Calculated properties

Experimentally, Ta3N5 (orthorhombic Ta3N5, Cmcm) has a highest zone-centre phonon of 910 cm⁻¹ (film, 300 K, Raman spectroscopy). Calculations on Ta3N5 (Cmcm) with DFT-r2SCAN (remark: without LO-TO splitting) yield a top optical phonon of 897 cm⁻¹. Calculations on Ba4Co3NbO12 (P1) with r²SCAN+U (remark: without LO-TO splitting) yield a top optical phonon of 789 cm⁻¹. In the lab, Ca3Fe2Si3O12 (Ia-3d) shows a highest zone-centre phonon of 995 cm⁻¹ (andradite, highest Raman-active band, Raman spectroscopy). Calculations on Ca3Fe2Si3O12 (#230) with r²SCAN+U (remark: without LO-TO splitting) yield a top optical phonon of 992 cm⁻¹. Calculations on Ba2ZnHfS5 (#36) with r²SCAN+rVV10 (remark: without LO-TO splitting) yield a top optical phonon of 348 cm⁻¹. With DFT-r2SCAN, we obtain for OsSbS (P21/c) (remark: without LO-TO splitting) a top optical phonon of 430 cm⁻¹. With r²SCAN+U, we obtain for Sr3Cr2O8 (#1) (remark: without LO-TO splitting) a top optical phonon of 874 cm⁻¹. Calculations on CaGeWO6 (#163) with DFT-r2SCAN (remark: without LO-TO splitting) yield a top optical phonon of 808 cm⁻¹. Calculations on ScIn3S6 (P21/m) with DFT-r2SCAN (remark: without LO-TO splitting) yield a top optical phonon of 356 cm⁻¹. With r²SCAN+U, we obtain for La2NiO4 (P42/ncm) (remark: without LO-TO splitting) a top optical phonon of 687 cm⁻¹. Calculations on RbCO2N5 (Cc) with DFT-r2SCAN (remark: without LO-TO splitting) yield a top optical phonon of 1551 cm⁻¹. Calculations on CaAgSeF (#129) with DFT-r2SCAN (remark: without LO-TO splitting) yield a top optical phonon of 310 cm⁻¹. With r²SCAN+U, we obtain for MgW4O12 (#111) (remark: has imaginary modes; without LO-TO splitting) a top optical phonon of 921 cm⁻¹. Calculations on Sr2ZnPN (#11) with DFT-r2SCAN (remark: without LO-TO splitting) yield a top optical phonon of 594 cm⁻¹. Calculations on SrB2Se6 (Cmce) with r²SCAN+rVV10 (remark: has imaginary modes; without LO-TO splitting) yield a top optical phonon of 668 cm⁻¹. With DFT-r2SCAN, we obtain for Ba3MgGeN4 (#52) (remark: without LO-TO splitting) a top optical phonon of 635 cm⁻¹. With r²SCAN+rVV10, we obtain for Ba3SnS4 (#25) (remark: without LO-TO splitting) a top optical phonon of 246 cm⁻¹. Calculations on titanium tellurite (#206) with DFT-r2SCAN (remark: without LO-TO splitting) yield a top optical phonon of 862 cm⁻¹. With r²SCAN+U, we obtain for strontium manganate(VI) (#14) (remark: without LO-TO splitting) a top optical phonon of 941 cm⁻¹. With r²SCAN+rVV10, we obtain for BiAsSe (#62) (remark: without LO-TO splitting) a top optical phonon of 251 cm⁻¹. Calculations on Heusler Ni2NbGa (#225) with DFT-r2SCAN (remark: without LO-TO splitting) yield a top optical phonon of 204 cm⁻¹. Calculations on Ca19Ag8N7 (Fm-3m) with DFT-r2SCAN (remark: has imaginary modes; without LO-TO splitting) yield a top optical phonon of 521 cm⁻¹. Calculations on SrNiIn4 (#63) with DFT-r2SCAN (remark: without LO-TO splitting) yield a top optical phonon of 204 cm⁻¹. Calculations on Bi6ZnO8(SO4)2 (#5) with DFT-r2SCAN (remark: without LO-TO splitting) yield a top optical phonon of 1165 cm⁻¹. With DFT-r2SCAN, we obtain for YAuSe2 (P-421m) (remark: has imaginary modes; without LO-TO splitting) a top optical phonon of 199 cm⁻¹. With DFT-r2SCAN, we obtain for BaCaSn (#129) (remark: without LO-TO splitting) a top optical phonon of 195 cm⁻¹. With DFT-r2SCAN, we obtain for Zn3Al2S6 (R3) (remark: without LO-TO splitting) a top optical phonon of 441 cm⁻¹. Calculations on Li10B14O25Cl2 (#196) with DFT-r2SCAN (remark: without LO-TO splitting) yield a top optical phonon of 1392 cm⁻¹. With DFT-r2SCAN, we obtain for Ba3CaTiWO9 (#186) (remark: has imaginary modes; without LO-TO splitting) a top optical phonon of 854 cm⁻¹. Calculations on Ba3HfV2O9 (C2) with r²SCAN+U (remark: without LO-TO splitting) yield a top optical phonon of 777 cm⁻¹. With DFT-r2SCAN, we obtain for Ag2AuVS4 (I-42m) (remark: has imaginary modes; without LO-TO splitting) a top optical phonon of 434 cm⁻¹. Calculations on Ba2MnO3 (#15) with r²SCAN+U (remark: without LO-TO splitting) yield a top optical phonon of 591 cm⁻¹. Calculations on cesium nonachlorodibismuthate (#164) with r²SCAN+rVV10 (remark: without LO-TO splitting) yield a top optical phonon of 291 cm⁻¹.